Computed values

## wurtzite-derived Zn2PN3
MS2 results
calculated band gap Eg: 2.76 eV
measured: band gap 3.7 eV (powder, diffuse reflectance)

## defect chalcopyrite mercury indium selenide
LAK results
calculated band gap Eg: 1.20 eV
measured: band gap 1.58 eV (experimental column of Table 2)

## AgAsSe2 in R-3m, on the r2SCAN structure
PBEsol-1/2 results
calculated band gap Eg: 0.95 eV
measured: AgAsSe2 (rocksalt (B1), Fm-3m): band gap 0.9 eV

## SrMg3SiN4 in I41/a, tetragonal, geometry: r2SCAN
G0W0@r2SCAN, plus r2SCAN's shift by spin-orbit coupling results
calculated band gap Eg: 4.32 eV
measured: band gap 3.9 eV

## MnPS3 (manganese thiophosphate) in C2/m, monoclinic, structure from r2SCAN with the rVV10 vdW correction
G0W0@r2SCAN results
calculated band gap Eg: 3.12 eV
measured: optical gap 2.94 eV (with localised transitions between d levels at lower energies, at 5 K)

## Mg2Si in Fm-3m, on the r2SCAN structure
an optimally tuned hybrid results
calculated band gap Eg: 0.55 eV
measured: band gap 0.8 eV (approximate value)

## alpha-strontium metatantalate
HSEsol results
calculated band gap Eg: 4.85 eV
measured: band gap 4.4 eV (powder, diffuse-reflection absorption spectroscopy)

## Rb3Sb2Br9 in P-3m1, trigonal
GGA-PBE results
calculated band gap Eg: 1.93 eV
measured: optical gap 2.48 eV

## SrGe2 (strontium digermanide) in P-3m1, trigonal
HSEsol results
calculated band gap Eg: 0.00 eV

## rhombohedral perovskite cesium tribromogermanate
GGA-PBE results
calculated band gap Eg: 1.42 eV

## rutile magnesium difluoride
vdW-DF2 results
calculated band gap Eg: 6.75 eV
measured: band gap 12.4 eV (reflectance)

## Ag2GeS3 in Cmc21, orthorhombic, geometry: r2SCAN
HSE06 with spin-orbit coupling results
calculated band gap Eg: 1.62 eV
measured: band gap 1.98 eV (optical absorption edge)

## beta-plumbous fluoride
r2SCAN+rVV10 results
calculated band gap Eg: 4.88 eV
measured: band gap 5.0 eV (CaF2 type, approximate)

## mullite-type PbAlO(BO3)
r²SCAN results
calculated band gap Eg: 3.39 eV

## Na2In2SiS6 in Cc, on the r2SCAN structure
G0W0@r2SCAN, plus r2SCAN's shift by spin-orbit coupling results
calculated band gap Eg: 4.17 eV
measured: band gap 3.27 eV (monoclinic)

## monazite-type lanthanum orthovanadate
PBE0 results
calculated band gap Eg: 6.05 eV
measured: band gap 3.5 eV (monoclinic monazite, powder)

## rutile FeF2 in P42/mnm
LAK results
calculated band gap Eg: 1.43 eV

## Be3Al2Si6O18 (beryllium aluminium silicate) in P6/mcc, hexagonal
r2SCANh results
calculated band gap Eg: 7.06 eV
measured: band gap 8.9 eV (single crystal, 300 K, estimate from VUV reflection and luminescence excitation spectra)

## Zn3In2S6 in P3m1, trigonal
HSEsol results
calculated band gap Eg: 0.88 eV
measured: band gap 2.8 eV (optical absorption)

## CdIn2S4 in Fd-3m, on the r2SCAN structure
QSGW results
calculated band gap Eg: 2.77 eV
measured: band gap 2.3 eV (thiospinel, powder, UV-vis/NIR diffuse reflectance)

## InAs (indium monoarsenide)
optB88-vdW results
calculated band gap Eg: 0.00 eV
measured: band gap 0.35 eV (bulk)

## dicesium tin hexaiodide double perovskite, structure from r2SCAN with the rVV10 vdW correction
QSGW results
calculated band gap Eg: 2.06 eV

## K2CuNbS4 in Fddd, on the r2SCAN+rVV10 structure
PBEsol with ACBN0's U's results
calculated band gap Eg: 2.21 eV

## ThOTe (thorium oxide telluride) in P4/nmm, tetragonal
r²SCAN results
remark: it relaxed far from the starting structure
calculated band gap Eg: 1.10 eV
measured: optical gap 1.45 eV (at an unstated temperature, by optical absorption, on a single crystal)